DFT results

Q: What does GGA-PBE give for TiPdSi2 [P21/m] (at 6 GPa)?
A: The density of states within about 0.2 eV of the Fermi level is 0.322 states/eV per atom.

Task: estimate the r²SCAN result for Cu1 N2 Rb1 Ti1 [#115] (uniaxial [100] strain of +1.5%).
Answer: computed smallest direct gap 1.226 eV

Q: What does PET-OMAD-S (machine-learned potential) give for ordered Si0.5Sn0.5 [#51]?
A: The volume is 26.6 Å³/atom.

In experiments on BiFeO3 (perovskite), the saturation moment per atom is 0.01 μB (in a saturating field, 5 K, weak ferromagnetism of canted antiferromagnet, epitaxial film, SQUID magnetometry).
Q: What does RPBE give for R-phase BiFeO3 (biaxially strained by -4.5% in the (0001) plane) (remark: not the ground state)?
A: The net magnetic moment is 0.66 μB/atom.

Q: What does r²SCAN give for Ba2 O6 Sn1 Zr1 [#225] (at 6 gigapascals)?
A: The volume is 14.0 Å³/atom.

Q: What does GGA-PBE give for Hf2 K1 La1 O6 [#225] (at 9 gigapascals)?
A: The volume is 13.4 Å³/atom.

Task: estimate the GGA-PBEsol result for Co1 Ni1 Ru1 Si6 [#156] (biaxially strained by +3% in the (0001) plane).
Answer: density of states within about 0.2 eV of the Fermi level 0.375 states/eV per atom, energy relative to the unstrained cell 20.67 meV/atom and mean in-plane stress, positive in tension 7.459 GPa

Task: estimate the PET-OMAD-S (machine-learned potential) result for Be1 Cd2 Hg2 Te5 [#160].
Answer: shear modulus (Hill average) 13.85 GPa, Young's modulus (Hill average) 37.49 GPa, elastic constant C11 60.31 GPa, elastic constant C12 31.55 GPa, elastic constant C13 31.18 GPa and elastic constant C33 79.31 GPa

Q: What does DFT-LDA give for VIr3 [Pm-3m] (remark: doubtful: it includes the strain energy of another functional's geometry)?
A: The formation energy is -0.50 eV/atom.

Task: estimate the PET-OMAD-S (machine-learned potential) result for Mo1 N6 W5 [#187].
Answer: volume 10.1 Å³/atom

Q: What does PET-MAD-S 1.6 (machine-learned potential) give for Ga1 Si1 V6 [#200] (biaxially strained by -1.5% in the (001) plane)?
A: The energy relative to the unstrained cell is 3.835 meV/atom and the mean in-plane stress, positive in tension is -3.300 GPa.

Experiment gives CrSe2 (1H (trigonal prismatic) monolayer, P63/mmc) a band gap of 0.75 eV (monolayer, film, nanostructure, scanning tunneling spectroscopy).
Q: What does PBE0 give for CrSe2 [P63/mmc] (+2% biaxial strain in the (0001) plane)?
A: The computed band gap is 1.55 eV.